CdSnSi2O7 (C2) | DFT-PBEsol | ΔH<sub>f</sub> -2.26 eV/atom
chalcopyrite magnesium silicon diphosphide | DFT (LDA) | ΔH<sub>f</sub> -0.41 eV/atom
trigonal HfSeTe (#156), free-standing 2D crystal, layer number N = 1 | optB88-vdW (remark: doubtful: it includes the strain energy of another functional's geometry) | ΔH<sub>f</sub> -1.07 eV/atom
trigonal ScGaS<sub>3</sub> (#156), free-standing 2D crystal, layer number N = 1 | DFT-PBE (remark: doubtful: it includes the strain energy of another functional's geometry) | ΔH<sub>f</sub> -1.26 eV/atom
orthorhombic TaNb<sub>2</sub>Si<sub>6</sub> (#21) | DFT-PBE | ΔH<sub>f</sub> -0.53 eV/atom
Cs2AgF4 (I4/mmm) | PET-MAD-S 1.6 (machine-learned potential) | ΔH<sub>f</sub> -2.32 eV/atom
orthorhombic Ti<sub>4</sub>Fe<sub>5</sub>CoGa<sub>2</sub> (#38) | DFT (LDA) (remark: doubtful: it includes the strain energy of another functional's geometry) | ΔH<sub>f</sub> -0.40 eV/atom
orthorhombic TiAl<sub>2</sub> (#63) | SevenNet-0 (machine-learned potential) | ΔH<sub>f</sub> -0.40 eV/atom
TaVSe8 (P422) | DFT-PBE | ΔH<sub>f</sub> -0.45 eV/atom
TaSnS4 (P2/m), sheet, 1 layer | rev-vdW-DF2 | ΔH<sub>f</sub> -0.73 eV/atom
karrooite (magnesium dititanate) (#63) | DFT-r2SCAN (remark: doubtful: it includes the strain energy of another functional's geometry) | ΔH<sub>f</sub> -3.30 eV/atom [measured: formation enthalpy -2509 kJ/mol (298 K, NIST-JANAF thermochemical tables)]
monoclinic TiMo<sub>2</sub>NiGe<sub>8</sub> (#6) | vdW-DF | ΔH<sub>f</sub> 0.03 eV/atom
In2Al3AsSb4 (R3m) | PBE+D3(BJ) (remark: doubtful: it includes the strain energy of another functional's geometry) | ΔH<sub>f</sub> -0.05 eV/atom
HfTa2O6 (I4/mmm) | DFT-PBEsol | ΔH<sub>f</sub> -2.81 eV/atom
molybdenum(IV) sulfide, free-standing 2D crystal | DFT-r2SCAN | ΔH<sub>f</sub> -0.98 eV/atom
monoclinic Sc<sub>2</sub>Ga<sub>2</sub>SiO<sub>8</sub> (#12) | DFT-r2SCAN (remark: doubtful: it includes the strain energy of another functional's geometry) | ΔH<sub>f</sub> -2.78 eV/atom
6H-zinc(II) sulfide (#186) | PET-OMat-S (machine-learned potential) | ΔH<sub>f</sub> -0.82 eV/atom [measured: ZnS (phase not stated): formation enthalpy -48.5 kcal/mol (298 K)]
tetragonal YLuN<sub>2</sub> (#123) | DFT-PBE (remark: doubtful: it includes the strain energy of another functional's geometry) | ΔH<sub>f</sub> -1.78 eV/atom
orthorhombic K<sub>2</sub>ReI<sub>3</sub>Cl<sub>3</sub> (#42) | DFT-r2SCAN (remark: doubtful: it includes the strain energy of another functional's geometry) | ΔH<sub>f</sub> -1.22 eV/atom
rhombohedral GaInO<sub>3</sub> (#148) | SevenNet-0 (machine-learned potential) | ΔH<sub>f</sub> -1.70 eV/atom
cubic EuPb<sub>3</sub>Te<sub>4</sub> (#221) | DFT-PBE | ΔH<sub>f</sub> -0.73 eV/atom
monoclinic ZrSnSSe<sub>3</sub> (#8), free-standing 2D crystal, layer number N = 1 | PBE+D3(BJ) | ΔH<sub>f</sub> -0.75 eV/atom
Hf6C5 (C2/m) | DFT-PBEsol | ΔH<sub>f</sub> -0.97 eV/atom
tetragonal Ba<sub>2</sub>SrSnHf<sub>4</sub>O<sub>12</sub> (#139) | DFT-PBEsol (remark: doubtful: it includes the strain energy of another functional's geometry) | ΔH<sub>f</sub> -3.15 eV/atom
rhombohedral Sb<sub>2</sub>Se<sub>2</sub>Te (#160) | r2SCAN+D3(BJ) (remark: doubtful: it includes the strain energy of another functional's geometry) | ΔH<sub>f</sub> -0.23 eV/atom
tetragonal Li<sub>3</sub>PS<sub>2</sub>Se<sub>2</sub> (#113) | WC (remark: doubtful: it includes the strain energy of another functional's geometry) | ΔH<sub>f</sub> -0.84 eV/atom
monoclinic ordered RbAuI<sub>2.5</sub>Cl<sub>0.5</sub> (#8) | DFT-r2SCAN | ΔH<sub>f</sub> -0.98 eV/atom
TaMoGe2Si2 (I41md) | AM05 | ΔH<sub>f</sub> -0.41 eV/atom
In8As3PSb4 (P3m1) | DFT-PBE | ΔH<sub>f</sub> -0.14 eV/atom
ordered In<sub>0.375</sub>Ga<sub>0.625</sub>Se, free-standing 2D crystal | PET-OMat-S+D3(BJ) (machine-learned potential) | ΔH<sub>f</sub> -0.46 eV/atom
cubic ordered SrSe<sub>0.75</sub>S<sub>0.25</sub> (#221) | DFT-PBE | ΔH<sub>f</sub> -2.08 eV/atom
orthorhombic CoCuAl<sub>2</sub> (#31) | DFT-PBEsol | ΔH<sub>f</sub> -0.33 eV/atom